{"formula": "WGeO4", "sg": "Pnna", "case": "-0.5% biaxial strain in the (010) plane", "xc": "PBE", "remark": "doubtful", "reciprocal of the direction-averaged inverse hole effective mass [m₀]": 2.965}
{"formula": "ScN (scandium nitride)", "sg": "P63/mmc", "case": "biaxial ε_∥ = +1.5%, (0001) plane", "lab value": "unstrained ScN (Fm-3m): volume 11.46 Å³/atom (diffraction)", "xc": "LDA", "mean atomic volume [A^3/atom]": 13}